Calculated properties

GaAl5Sb6 (P3m1)
functional: PBE+D3(BJ)
calculated direct gap Eg,dir: 0.714 eV

CdZnSe2 (P3m1)
functional: HSE06@PBE
calculated direct gap Eg,dir: 1.603 eV
experiment: CdZnSe2 (alloy, F-43m): band gap = 2.1 eV (experimental value quoted from Adachi's 2009 compilation)

Sr2InTaO6 (C2/m), +1% biaxial strain in the (100) plane
functional: HSE06@PBE
calculated direct gap Eg,dir: 5.524 eV
experiment: unstrained Sr2InTaO6 (P21/c): band gap = 3.84 eV (powder, diffuse reflectance)

SrCd2As2 (P-3m1)
functional: GGA-PBE
calculated direct gap Eg,dir: 0.273 eV

zinc-blende ZnSe (F-43m)
functional: GGA-PBEsol
calculated direct gap Eg,dir: 1.357 eV
experiment: band gap = 2.8 eV (bulk)

SnSiO4 (P2), [010] axis strained uniaxially by -2%
functional: HSE06@PBE
calculated direct gap Eg,dir: 4.017 eV

cubic KTaO3, -3% (001) biaxial strain
functional: PW91
calculated direct gap Eg,dir: 2.829 eV
experiment: unstrained KTaO3 (Pm-3m): smallest direct gap = 4.15 eV (295 K, spectroscopic ellipsometry)

CdS (P63/mmc), +3% (11-20) biaxial strain
functional: HSE06@PBE
calculated direct gap Eg,dir: 1.053 eV
experiment: unstrained CdS (greenockite, P63mc): band gap = 2.4 eV

CuPt-ordered InGaAs2, -0.5% (0001) biaxial strain
functional: HSE
calculated direct gap Eg,dir: 0.225 eV
experiment: unstrained Ga0.5In0.5As (alloy, F-43m): band gap = 0.81 eV

stannite Cu2HgSiTe4 (I-42m)
functional: GGA-PBE
remark: doubtful: the gap is so narrow that the bands may be crossed or inverted
calculated direct gap Eg,dir: 0.086 eV

MgZn3O4 (Pm)
functional: PBE0@PBE
calculated direct gap Eg,dir: 3.868 eV
experiment: Mg0.25Zn0.75O (alloy, wurtzite, P63mc): band gap = 3.8 eV (film, 300 K, optical absorption)

Ge8S3Se2Te3 (C2/m), at 3 GPa
functional: PBE0
calculated direct gap Eg,dir: 0.687 eV